{"compound": "KCsPH", "space_group": "P3m1, #156", "method": "DFT-r2SCAN", "formation energy per atom [eV per atom]": -0.40}
{"compound": "ZnMgO₂", "space_group": "Cmmm, #65", "system": "under biaxial strain of +1% in the (001) plane, other dimensions fixed", "method": "revPBE0", "calculated minimum direct band gap [eV]": 4.507, "measured": "ZnMgO2 (alloy, P63mc): band gap 4.5 eV (film)"}
{"compound": "ZnCaSrAs₂", "space_group": "Cmc2₁, #36", "system": "(100) plane strained biaxially by -0.8%", "method": "DFT-HSE06", "remark": "without LO-TO splitting", "highest-frequency Γ mode without LO–TO splitting [cm-1]": 259}
{"compound": "Sc₂O₂S", "space_group": "P-3m1, #164", "system": "uniaxial strain ∥ [0001]: -4.5%, transverse dimensions constant", "method": "DFT-r2SCAN", "mean nearest-neighbor separation [Å]": 2.198, "distance from scandium to the closest atom in its first coordination shell [Å]": 2.083, "maximum first-shell bond length around scandium [Å]": 2.105}
{"compound": "ZnSrS₂O₈", "space_group": "P-3m1, #164", "method": "DFT-HSE06", "remark": "without LO-TO splitting", "highest-frequency Γ mode without LO–TO splitting [cm-1]": 1227}
{"compound": "CdCaSrTeO₆", "space_group": "Cm, #8", "method": "HSEsol+SOC", "electron effective mass [m₀]": 0.38}
{"compound": "Ga₂Tl₂S₃Se", "space_group": "R3m, #160", "method": "SevenNet-l3i5+D3(BJ) (machine-learned potential)", "remark": "without LO-TO splitting", "highest-frequency Γ mode without LO–TO splitting [cm-1]": 286}
{"compound": "NbCs₂RbO₄", "space_group": "I-42m, #121", "method": "DFT-PBEsol", "lowest optical-branch frequency at the BZ center (negative for an imaginary mode) [cm-1]": 39.24, "relative permittivity ε_r (electronic contribution, averaged over directions)": 2.853, "isotropically averaged refractive index n(λ → ∞)": 1.689, "linear birefringence (e-ray index minus o-ray index)": 0.043}
{"compound": "LaSi₂", "space_group": "P6/mmm, #191", "method": "PET-OMat-S (machine-learned potential)", "formation energy per atom [eV per atom]": -0.65, "measured": "LaSi2 (I41/amd): formation enthalpy -44.4 kcal/mol, or -0.642 eV/atom (298 K)"}
{"compound": "CaSr₂Se₃", "space_group": "P-3m1, #164", "method": "SOGGA", "Debye temperature from elastic constants [K]": 284.9}
{"compound": "WBaF₆", "space_group": "Fm-3m, #225", "system": "uniaxial strain ∥ [001]: +2%, transverse dimensions constant", "method": "DFT-PBEsol", "lowest optical-branch frequency at the BZ center (negative for an imaginary mode) [cm-1]": 35.89}
{"compound": "Cd3Pb2STe4", "space_group": "R3m", "method": "DFT-PBEsol", "formation energy per atom [eV per atom]": -0.26}
{"compound": "Mg₂SiTe₄", "space_group": "I-42m, #121", "method": "DFT-PBEsol", "ε(0)": 9.2}
{"compound": "CdB₂O₄", "space_group": "Cccm, #66", "method": "DFT-HSE06", "remark": "doubtful", "harmonic mean of the directional hole effective masses [m₀]": 1.684}
{"compound": "PdPtHfY", "space_group": "F-43m, #216", "method": "MACE-MPA-0 (machine-learned potential)", "volume per atom [Å3/atom]": 19.8}
{"compound": "Pb2Ge7Si3", "space_group": "P3m1", "method": "optB88-vdW", "electronic DOS in a window of about ±0.4 eV centered on the Fermi energy [states/eV per atom]": 0.182}